Computed values

In experiments on unstrained SrCuSeF (P4/nmm), the volume is 18.25 Å³/atom (diffraction). PBEsol gives SrCuSeF (No. 129) (uniaxially strained by -2% along [110]) a cell volume per atom of 17.5 Å^3/atom.
PET-OMAD-S (machine-learned potential) predicts that Ca6SeTeS4 (No. 5) has a cell volume per atom of 24.2 Å^3/atom.